Calculated properties

With PET-OMAD-S (machine-learned potential), we obtain for ZrHf₂TaSi₄ [Pmmm] a min. optical phonon freq. at Γ (imag. as negative) of -75.40 cm-1.
Calculations on Ba₄SrMgN₂Bi₂ [Cmmm] with SevenNet-0 (machine-learned potential) yield a min. optical phonon freq. at Γ (imag. as negative) of 27.96 cm-1.
With GLLB-SC, we obtain for SrO2 [C2/c] (remark: doubtful: the differences between the cells may be largely numerical noise or rounding) a conduction-band effective mass of 1.35 m_e.
With HISS, we obtain for Hf₂ZrNi₄P₄ [I4̄2m] a calculated band gap of 0.00 eV.
With r2SCAN+D3(BJ), we obtain for C₆H₁₀O₃ [P3₂] (at 8 gigapascals) a unit-cell edge length a of 8.662 angstrom, a length of lattice vector c of 5.615 angstrom, a theoretical density of 1.777 g/cc, a ⟨dNN⟩ of 1.122 angstrom, a minimum first-shell distance around O of 0.983 angstrom and a longest O–neighbour distance in the first coordination sphere of 1.452 angstrom. As measured, C6H10O3 (P32) at ambient pressure has a = 9.834, c = 5.995 Å (180 K, diffraction).
With r2SCAN, we obtain for AgH2OCl [Pmma] a longest Cl–neighbour distance in the first coordination sphere of 2.230 angstrom.
With GFN1-xTB (tight binding), we obtain for AlCu₇ [P2/m] (remark: doubtful: it relaxed to a cell whose proportions differ from the given one's by over 8%) a V/N of 14.6 Å³ per atom.
Calculations on Ni4Au3 [I4/mmm] (no spin) with r2SCAN-L yield an average DOS within approximately ±0.4 eV of the Fermi level of 1.442 states/eV per atom.
With PET-MAD-S 1.6+D3(BJ) (machine-learned potential), we obtain for RaSnCl6 [R-3] a min. optical phonon freq. at Γ (imag. as negative) of 29.19 cm-1.
With PBEsol, we obtain for nickel monosilicide [P4/mmm] a unit-cell edge length a of 2.618 angstrom, a length of lattice vector c of 3.209 angstrom, a theoretical density of 6.552 g/cc and a ⟨dNN⟩ of 2.450 angstrom. Experimentally, NiSi (Pnma) has a density of 5.99 g/cm³.
Calculations on Bi3Se3O2 [I4/mmm] (at 2 GPa) with rev-vdW-DF2 yield a calculated Eg^dir of 0.287 eV.
With BLYP, we obtain for In₆CN₂ [C2/m] an average DOS within approximately ±0.2 eV of the Fermi level of 0.243 states/eV per atom.
Calculations on Sr4Ir4Ga2SiGe [I4mm] with r2SCAN yield a ΔHf of -0.69 eV/atom.
Calculations on MnAu₃Mg [P2₁/m] with PBEsol yield a min. optical phonon freq. at Γ (imag. as negative) of 33.18 cm-1.
Calculations on Ba₂ZnAsSb [Cmc2₁] (at the lattice parameters of Sr₂ZnAsSb) with HSE06 yield a ⟨dNN⟩ of 2.785 angstrom and a mean first-shell distance ⟨R⟩ for the Ba site of 3.503 angstrom.
Calculations on As₄SO₇ [P1̄] (at 6 gigapascals) with r2SCAN+D3(BJ) (remark: doubtful) yield an orientationally averaged effective hole mass (harmonic average) of 1.162 m_e.
Calculations on SbSe₂ [Pa3̄] with HSE06+D3(BJ) (remark: doubtful: it includes the strain energy of another functional's geometry) yield a ΔE (vs. C2/m phase) of 267.9 meV/atom.
With r2SCAN, we obtain for W₃S₂ [I4/mmm] an average DOS within approximately ±0.2 eV of the Fermi level of 0.770 states/eV per atom.
Calculations on VPO5 [P4/nmm] (started as P4/n) with BEEF-vdW yield a calculated Eg^dir of 1.621 eV.
With PBEsol, we obtain for A15 Mo₃Ge an average DOS within approximately ±0.2 eV of the Fermi level of 0.523 states/eV per atom.
With N12, we obtain for Al₇PSb₆ [I4̄m2] (remark: without LO-TO splitting) a highest optical phonon frequency at Γ of 379 cm-1.
With PBEsol, we obtain for Ag₂AlGaTe₄ [Pc] a V/N of 29.8 Å³ per atom.
Calculations on Ca₈Zn₆CdGa [Cmmm] with PBEsol yield an average DOS within approximately ±0.4 eV of the Fermi level of 0.644 states/eV per atom.
With r2SCAN, we obtain for Ag7Zr6F31 [R-3] (+1% uniaxial strain along [11-20], other dimensions held) an energy relative to the unstrained structure of 0.545 meV/atom and a uniaxial stress (tension positive) of 1.375 GPa.